Computed values

HfSn2Se6 (space group C2/m)
functional: HSE06@PBE
calculated smallest direct gap: 1.138 eV

SnSSe (space group Cm)
functional: r²SCAN+D3(BJ)
calculated smallest direct gap: 1.101 eV

SnGeO4 (space group P2_1/c)
functional: HSE03
calculated smallest direct gap: 2.630 eV

zinc tin trioxide (space group C2/m)
functional: HSE06@PBE
calculated smallest direct gap: 2.368 eV
experiment: ZnSnO3 (R-3): band gap = 3.7 eV (powder, optical absorption)

indium aluminum sulfide (InAlS3) (space group P6_3/mmc), (10-10) surface, 13.5 Å film
functional: HSE06@PBE
calculated smallest direct gap: 1.830 eV

indium aluminum nitride (InAlN2) (space group R-3m)
functional: optB88-vdW
calculated smallest direct gap: 2.295 eV
experiment: Al0.5In0.5N (alloy, wurtzite, P63mc): optical gap = 2.56 eV (film, sputtered on sapphire, degenerate n-type 10^20-10^21 cm-3, Burstein-Moss shifted)

tungsten molybdenum sulfide (WMo2S6) (space group Cm), isolated sheet, 1 layer
functional: HSE06
calculated smallest direct gap: 2.215 eV

GeSiO4 (space group Cmmm), (010) surface, 15.3 Å film
functional: HSE03
calculated smallest direct gap: 3.888 eV

indium aluminum phosphide (InAlP2) (space group P-4m2)
functional: r2SCAN
calculated smallest direct gap: 1.762 eV
experiment: Al0.5In0.5P (alloy, F-43m): smallest direct gap = 2.61 eV (film, 6e+17 carriers per cm³, p-type cladding layer in laser structure, photoreflectance)

Al5P3N2 (space group R3m)
functional: HSE06
calculated smallest direct gap: 0.670 eV

ditantalum pentoxide (space group C2/m), (001) surface, 3.4 Å film
functional: PBEsol
calculated smallest direct gap: 0.904 eV
experiment: bulk Ta2O5 (Amm2): band gap = 4.0 eV (powder, diffuse reflectance)

Pb5Se4Te (space group C2/m), (110) surface, 8.2 Å film
functional: r2SCAN
calculated smallest direct gap: 1.224 eV

InGaO3 (space group R-3), (0001) surface, 9.4 Å film
functional: PBE
calculated smallest direct gap: 1.994 eV
experiment: bulk InGaO3 (β-Ga2O3 type, C2/m): band gap = 3.3 eV (approximate)

elemental silicon, (001) surface, 13.7 Å film, hydrogen-capped
functional: HSE06@PBE
calculated smallest direct gap: 1.654 eV
experiment: bulk Si (Fd-3m): smallest direct gap = 3.4 eV (300 K)

indium gallium arsenide (In2GaAs3) (space group P3m1), (11-20) surface, 4.3 Å film
functional: r2SCAN
calculated smallest direct gap: 2.048 eV

aluminum orthotantalate, slab cut parallel to the (001) plane, about 10 Å thick, with Se for the outermost O
functional: HSEsol
calculated smallest direct gap: 2.199 eV